Calculated properties

Q: What does PET-OMat-S (machine-learned potential) give for Ga4As3 [R-3m]?
A: The cell volume per atom is 20.0 Å³ per atom.

Q: What does DFT (PBEsol) give for InGaAlSb3 [Imm2] (+1% biaxial strain in the (100) plane)?
A: The unit cell dimension a is 4.407 Å, the unit cell dimension b is 4.486 Å, the cell length c is 18.89 Å, the mass per unit volume is 5.131 g/cm3, the average distance from each atom to its closest neighbor is 2.701 Å and the d_min(Al–first shell) is 2.685 Å.

Task: estimate the optB86b-vdW result for cubic BaTiO3 [Pm-3m].
Answer: cell volume per atom 12.9 Å³ per atom
In the lab, it shows a volume of 12.87 Å³/atom (diffraction).

Task: estimate the DFT (r2SCAN) result for NaGe5 [P-421m] (+2% uniaxial strain along [110]).
Answer: unit cell dimension a 5.670 Å, cell length c 7.820 Å, mass per unit volume 5.101 g/cm3, average distance from each atom to its closest neighbor 2.551 Å, d_min(Na–first shell) 2.759 Å and d_max from Na to its first coordination shell 3.275 Å